[r2SCAN meta-GGA] triclinic Ta3Nb2TiC6 (space group P1), neutral vacant carbon site (Va_C) (site 3 of 6), 24-atom cell (remark: doubtful: the average over energy may be far from the value at the Fermi level itself, and can even change the other way): DOS within ~0.4 eV of E_F = 0.315 states/eV per atom
[HISS] hexagonal UPtAl (space group P-62m): DOS within ~0.4 eV of E_F = 0.401 states/eV per atom, DOS spin polarization near E_F = 10.39 %, highest spin moment of any atom = 2.005 Bohr magnetons [experiment: ordered moment 1.16 μB (for U, 2 K, polarized neutron diffraction)]
[r2SCAN meta-GGA] tetragonal HfZr2TiN4 (space group I-4m2), neutral hafnium-on-titanium antisite (Hf_Ti), 32-atom cell: DOS within ~0.4 eV of E_F = 0.362 states/eV per atom
[OFR2] PtSi2 (space group Pnnm), Ir substituting for Pt, 1 in 8: DOS within ~0.4 eV of E_F = 0.337 states/eV per atom